Calculated properties

formula & symmetry & case & experiment & functional & remark & result \\
\hline
ordered WS$_{0.25}$Se$_{1.75}$ & P3m1, no. 156 & - & - & LAK & - & calculated minimum direct energy gap 1.205 eV \\
MnFe2Sn & P4/mmm & on the lattice of MnFe2Al & - & rVV10 & - & DOS within ~0.4 eV of E$_{F}$ 0.950 states/eV per atom; spin polarization near the Fermi level 34.54 %; largest single-site spin moment (m$_{max}$) 2.546 Bohr magnetons \\
Ge4SSe2Te & Pm & -1% uniaxial strain along [100] & - & GLLB-SC & - & calculated VBM–CBM gap 1.06 eV \\
LaLuO3 & P3m1 & - & LaLuO3 (perovskite, Pnma): static permittivity 22 (single crystal) & GGA-PBEsol & - & static dielectric constant κ 21.3 \\
C40 tantalum digermanide & - & - & volume 15.79 Å³/atom (diffraction) & CHGNet 0.3.0 (machine-learned potential) & - & volume per atom 16.4 Å3/atom \\
YSc$_{3}$InN$_{5}$ & Cm, no. 8 & -0.5% (010) biaxial strain & - & GGA-PBEsol & - & maximum distance from In to its first-shell neighbors 2.372 angstrom; out-of-plane strain ε$_{⊥}$ for the (010) orientation 0.271 % \\
InSbSe$_{3}$ & R3m, no. 160 & +1.5% (0001) biaxial strain & - & r²SCAN+D3(BJ) & - & volume per atom 26.6 Å3/atom \\
ZrNiGe2 & Pmc21 & - & - & GGA-PBE & - & DOS within ~0.2 eV of E$_{F}$ 0.567 states/eV per atom \\
BaSrHf2O6 & P4/mmm & - & - & PET-OMAD-S (machine-learned potential) & - & volume per atom 14.0 Å3/atom \\
H$_8$NbSb & Cmmm & - & - & GGA-PBE & doubtful: it includes the strain energy of another functional's geometry & E$_{form}$ 0.37 eV per atom \\
Ta$_{3}$AlC$_{2}$ MAX phase & - & -1% [0001] uniaxial strain & unstrained Ta3AlC2 (P63/mmc): volume 13.32 Å³/atom (293 K, diffraction) & r2SCAN meta-GGA & - & volume per atom 13.2 Å3/atom \\
HfMoN$_{2}$ & P$\bar{6}$m2, no. 187 & P = 3 GPa & - & GGA-PBE & - & DOS within ~0.2 eV of E$_{F}$ 0.268 states/eV per atom; Fermi-surface average of v$_{F}$ 2.327 10⁵ m/s \\
TaNbN2 & Amm2 & +1% uniaxial strain along [100] & - & r2SCAN meta-GGA & - & maximum distance from N to its first-shell neighbors 2.239 angstrom; average strain perpendicular to the loading direction -0.181 % \\
ScNbNi2 & Pm & -3% uniaxial strain along [001] & - & MACE-MPA-0 (machine-learned potential) & - & E(ε) − E(0) 2.698 meV atom⁻¹; uniaxial stress σ (positive in tension) -1.903 GPa \\
SbSe$_{3}$ & P4/mmm, no. 123 & - & - & PBE+D3(BJ) & - & lowest zone-center optical phonon frequency (negative if imaginary) 39.47 cm⁻¹ \\
Mn3AlB & Pm-3m & at 10 GPa & - & GGA-PBE & - & lattice constant a 3.823 angstrom; mass per unit volume 6.022 g/cm^3; average nearest-neighbor distance ⟨d$_{NN}$⟩ 2.070 angstrom; mean bond length between the B site and its 6 nearest neighbours 1.911 angstrom \\